r²SCAN+rVV10 run on Nb3TeBr7 in P3m1 finished: cell volume per atom = 27.3 Å3/atom
GGA-PBEsol run on Ac3Os in P-3m1 finished: cell volume per atom = 37.5 Å3/atom
r²SCAN+rVV10 run on Cs2SrSnBr6 in I4/m finished: cell volume per atom = 39.1 Å3/atom
r2SCAN meta-GGA run on Cs2IBrF2 in I4mm finished: cell volume per atom = 32.9 Å3/atom
r2SCAN meta-GGA run on YTiO3F in C2/m finished: cell volume per atom = 13.6 Å3/atom
r²SCAN+rVV10 run on CsTlO in F-43m finished: cell volume per atom = 27.6 Å3/atom
HSE06 hybrid DFT run on fluorite-type cobalt difluoride finished: cell volume per atom = 10.4 Å3/atom [measured: CoF2 (P42/mnm): volume = 11.68 Å³/atom (293 K, diffraction)]
r2SCAN meta-GGA run on Li12BaHg in Fm-3c finished: cell volume per atom = 24.1 Å3/atom
r²SCAN+rVV10 run on Li2Rh3AgBi3 in P63/mcm finished: cell volume per atom = 17.9 Å3/atom
r2SCAN meta-GGA run on ScZnH in P4/mmm finished: cell volume per atom = 12.5 Å3/atom
r2SCAN meta-GGA run on Ti2RhB2 in Cmmm finished: cell volume per atom = 11.0 Å3/atom
r²SCAN+rVV10 run on CaHgCl4 in Pc finished: cell volume per atom = 25.3 Å3/atom
r2SCAN meta-GGA run on Hf2Ge in I4/mcm finished: cell volume per atom = 19.2 Å3/atom
GGA-PBEsol run on YAgMgS3 in P3m1 finished: cell volume per atom = 22.4 Å3/atom
r2SCAN meta-GGA run on cupric fluoride (CuF2) in P21/c finished: cell volume per atom = 11.6 Å3/atom
r2SCAN meta-GGA run on YMg2Ni in Cmcm finished: cell volume per atom = 21.7 Å3/atom
r2SCAN meta-GGA run on Hf3Ti2Ga3H in P63/mcm finished: cell volume per atom = 16.1 Å3/atom
r²SCAN+rVV10 run on K2Ag3BH4 in P3 finished: cell volume per atom = 18.9 Å3/atom
r2SCAN meta-GGA run on CsRbCoH5 in Amm2 finished: cell volume per atom = 17.4 Å3/atom
r2SCAN meta-GGA run on RbCd2 in Fd-3m finished: cell volume per atom = 32.1 Å3/atom
r2SCAN meta-GGA run on Al2VO4(PO4) in P1 finished: cell volume per atom = 14.6 Å3/atom
r2SCAN meta-GGA run on Mg3Ge in Fm-3m finished: cell volume per atom = 20.7 Å3/atom
r2SCAN meta-GGA run on LiCaSb in P-62m finished: cell volume per atom = 25.1 Å3/atom
r2SCAN meta-GGA run on La2MgSi2Te2 in R3m finished: cell volume per atom = 26.5 Å3/atom
r2SCAN meta-GGA run on Sm3Ga5SnO14 in P3 finished: cell volume per atom = 12.7 Å3/atom
r2SCAN meta-GGA run on CuTh2N3 in Immm finished: cell volume per atom = 16.8 Å3/atom
rev-vdW-DF2 run on PtP2S7 in C2 finished: cell volume per atom = 24.8 Å3/atom
r²SCAN+rVV10 run on gallium oxide chloride (GaOCl) in Pca21 finished: cell volume per atom = 19.5 Å3/atom
GGA-PBE run on InSbTe in P3m1 finished: cell volume per atom = 30.3 Å3/atom
HSE06 hybrid DFT run on orthorhombic dicalcium silicide finished: cell volume per atom = 27.7 Å3/atom
r²SCAN+rVV10 run on KNi2Te3 in R-3m finished: cell volume per atom = 26.7 Å3/atom
r2SCAN meta-GGA run on CaTa2O6 in Pnma finished: cell volume per atom = 12.4 Å3/atom [measured: volume = 12.41 Å³/atom (diffraction)]